With DFT-PBEsol, we obtain for cubic Mg$_{2}$Si a heat of formation of -0.16 eV atom⁻¹. Measurements on it find a formation enthalpy of -67 kJ/mol.
With PET-MAD-S 1.6 (machine-learned potential), we obtain for Sr$_{3}$MgSe$_{2}$S$_{2}$ [P4mm] (2/2 superlattice) a heat of formation of -2.13 eV atom⁻¹.
With HSE06+D3(BJ), we obtain for 1T-TaS$_{2}$ a heat of formation of -1.25 eV atom⁻¹. Experiment gives TaS2 (phase not stated) a formation enthalpy of -84.6 kcal/mol (298 K).
With MS1, we obtain for Hf$_{2}$As [I4/mmm] (remark: doubtful: it includes the strain energy of another functional's geometry) a heat of formation of -0.76 eV atom⁻¹.
Calculations on FrKAu$_{2}$Te$_{2}$ [P$\bar{3}$m1] with PET-MAD-S 1.6 (machine-learned potential) yield a heat of formation of -0.74 eV atom⁻¹.
With TM, we obtain for V$_{6}$RhGa [Pm$\bar{3}$] a heat of formation of -0.30 eV atom⁻¹.
With PET-OMAD-S (machine-learned potential), we obtain for Ti2TaNbC3 [P21/m] (2 + 2 superlattice) a heat of formation of -0.82 eV atom⁻¹.
Calculations on Sc$_{4}$BC [P$\bar{4}$m2] (2/2 superlattice) with DFT-r2SCAN yield a heat of formation of -0.35 eV atom⁻¹.
With DFT-PBEsol, we obtain for ZnGa$_{2}$Se$_{2}$S$_{2}$ [Cmm2] (1/1 superlattice) a heat of formation of -0.67 eV atom⁻¹.
Calculations on TiPtNiCd [I$\bar{4}$m2] with DFT-PBEsol yield a heat of formation of -0.43 eV atom⁻¹.
With DFT-PBEsol, we obtain for NbCrN [P4/nmm] a heat of formation of -0.92 eV atom⁻¹.
With DFT-HSE06, we obtain for Sc$_{2}$IrNi [Fm$\bar{3}$m] a heat of formation of -0.89 eV atom⁻¹.